Calculated properties

With vdW-DF3-opt1, we obtain for Ni₂GeS₄ (#227) a volume of 16.6 Å³/atom.
With DFT-r2SCAN, we obtain for beta-MoSi2 (P6222) (-1% uniaxial strain along [11-20]) a volume of 13.2 Å³/atom. In experiments on unstrained MoSi2 (I4/mmm), the volume is 13.42 Å³/atom (diffraction).
Calculations on B-Nb2O5 (C2/c) with DFT-PBEsol yield a volume of 12.0 Å³/atom. Measurements on it find a volume of 11.91 Å³/atom (diffraction).
With DFT-PBEsol, we obtain for In4BiAs2 (P1) a volume of 27.9 Å³/atom.
Calculations on intermetallic TaAl₂ (#62) with PET-OMat-S (machine-learned potential) yield a volume of 16.3 Å³/atom.
With PET-OMat-S (machine-learned potential), we obtain for Na₂CuBi₃ZrS₈ (#12) a volume of 24.1 Å³/atom.
Calculations on Na2UF8 (I4/mmm) with DFT-HSE06 yield a volume of 15.0 Å³/atom.
With DFT-HSE06, we obtain for hexagonal strontium nickelate (#194) (+1.5% uniaxial strain along [1-100]) a volume of 12.0 Å³/atom.
With DFT-PBEsol, we obtain for MgCu2SiS4 (Pmn21) (-0.5% biaxial strain in the (001) plane) a volume of 18.2 Å³/atom. Measurements on unstrained MgCu2SiS4 (Pmn21) find a volume of 18.83 Å³/atom (293 K, diffraction).
With SevenNet-0 (machine-learned potential), we obtain for intermetallic Ru₃Ag₂Ni₇ (#156) a volume of 12.8 Å³/atom.
With HSE06+D3, we obtain for Li₄H₁₆As₃PC₄O₁₂ (#1) a volume of 10.2 Å³/atom.
Calculations on HfSiC2 (Pmm2) with DFT-PBEsol yield a volume of 12.2 Å³/atom.
With DFT-PBEsol, we obtain for InGa3As3Sb (P3m1) a volume of 25.6 Å³/atom.
Calculations on the lutetium silver molybdenum oxide LuAgMo₂O₈ (#164) (at 5 GPa) with PET-OMat-S (machine-learned potential) yield a volume of 15.6 Å³/atom.
Calculations on intermetallic Pt₃Cu₂ (#166) with DFT-PBEsol yield a volume of 13.7 Å³/atom.
With DFT-r2SCAN, we obtain for BaTeSe2 (P4mm) a volume of 31.9 Å³/atom.